HSE06 gives WZ gallium arsenide (shear strain of +4.5% between the [0001] and [112̄0] directions) a computed band gap of 1.18 eV. Measurements on unstrained GaAs (phase not stated) find a band gap of 1.4 eV (cesiated surface).
HSE06 predicts that Nb₂Pd (Fmmm, orthorhombic) ((100) biaxial strain, ε = +1%) has a computed band gap of 0.00 eV.
optPBE-vdW predicts that CdMg₂O₄Zn (P4̄m2, tetragonal) (uniaxial strain ε = -1% along [001]) has a computed band gap of 1.43 eV.
LDA gives Pb2Fe2OS2F2 (I4/mmm) (on the lattice of Ba2Fe2OS2F2) a computed band gap of 0.00 eV.
r2SCAN gives GaInNSb (Pmn2₁, orthorhombic) a computed band gap of 0.00 eV.
rSCAN predicts that GaInN₂ (P4̄m2, tetragonal) has a computed band gap of 0.65 eV. As measured, In0.5Ga0.5N (alloy, wurtzite, P63mc) has a band gap of 1.75 eV (film, 295 K, optical absorption).
HSE06 gives chalcopyrite zinc tin arsenide a computed band gap of 0.68 eV. Measurements on ZnSnAs2 (I-42d) find a band gap of 0.73 eV (chalcopyrite, 300 K).
PBEsol predicts that Al₂CoSi (P6₃/mmc, hexagonal) has a computed band gap of 0.00 eV.
PBEsol predicts that C₂HfNb₃P₂ (P3m1, trigonal) has a computed band gap of 0.00 eV.
r²SCAN0 predicts that As₂F₂O₆Zr (P3̄m1, trigonal) (at p = 6 GPa) has a computed band gap of 6.84 eV.
DD-r²SCANH predicts that BiCo₄Ga₂Nb₄Sb (I4̄, tetragonal) has a computed band gap of 1.24 eV.
optB88-vdW predicts that F₄LuS₄Sc₃ (I4mm, tetragonal) has a computed band gap of 0.85 eV.
HSE06 gives Mo₄N₄Zr (I4/m, tetragonal) a computed band gap of 0.00 eV.
HSE06 predicts that PtS (platinum(II) sulfide) (P4₂/mmc, tetragonal) ((110) biaxial strain, ε = -0.8%) has a computed band gap of 1.74 eV. Experimentally, unstrained PtS (P42/mmc) has an optical gap of 0.8 eV (300 K, direct).
SCAN+rVV10 gives HfO₄Zn₂ (C2/m, monoclinic) a computed band gap of 3.21 eV.
HSE06 predicts that Cu₂NiPt (Pmm2, orthorhombic) has a computed band gap of 0.00 eV.
PBEsol predicts that SnGe2Te6 (C2/c) has a computed band gap of 0.16 eV.
rVV10 predicts that Se₃TeVW (P3m1, trigonal) (lattice fixed to that of NbWSe₃Te) has a computed band gap of 0.00 eV.
HSE06 predicts that Ag₃KSe₂ (P3̄m1, trigonal) has a computed band gap of 2.40 eV. Experiment gives Ag3KSe2 (C2/m) a band gap of 1.0 eV (powder, UV-vis spectroscopy).
HSE06 gives Pd₂Ta (Immm, orthorhombic) (-2.25% biaxial strain in (100), no Poisson relaxation) a computed band gap of 0.00 eV.
HSE06 gives Mg₃RhSc₂ (P4/mmm, tetragonal) a computed band gap of 0.00 eV.
HSE06 predicts that C₄HfNb₂Ta (P2/m, monoclinic) has a computed band gap of 0.00 eV.
HSE06+D3(BJ) predicts that Hf₂NbSe₂Te₄ (P3m1, trigonal) (uniaxial strain ∥ [112̄0]: +1.5%, transverse dimensions constant) has a computed band gap of 0.00 eV.
OFR2 predicts that BiPO₄ (bismuth phosphate) (Cmcm, orthorhombic) has a computed band gap of 3.83 eV. When BiPO4 (P21/c) is measured, the optical gap is 3.8 eV (from a Tauc plot for an indirect gap, at an unstated temperature, by diffuse reflectance, on a powder).
HSE06 gives AsGa₅P₄ (I4̄m2, tetragonal) a computed band gap of 2.19 eV. In experiments on AsGa5P4 (alloy, F-43m), the band gap is 2.2 eV (300 K).
sX-LDA gives S₃Se₃Sn₂Zr (P3m1, trigonal) (uniaxial strain ε = -0.75% along [112̄0]) a computed band gap of 0.96 eV.
TASK predicts that Ga8NP7 (P-4m2) (on the lattice of Al8NP7) has a computed band gap of 1.43 eV.
AM05 gives Al₅Ga₂P₇ (R3m, rhombohedral) a computed band gap of 1.35 eV.
HSE06 gives BaO₇Si₂Zr (C2, monoclinic) (lattice fixed to that of SrZrSi₂O₇) a computed band gap of 6.24 eV.
r²SCAN+SOC gives NbSi₆TaW (P2, monoclinic) a computed band gap of 0.00 eV.
r2SCAN predicts that InMgZr₂ (Pmmm, orthorhombic) has a computed band gap of 0.00 eV.
GW (G₀W₀@PBE) gives CsCl-type ruthenium monosilicide (Pm3̄m, cubic) a computed band gap of 0.00 eV. When RuSi (P213) is measured, the band gap is 0.31 eV (activated resistivity).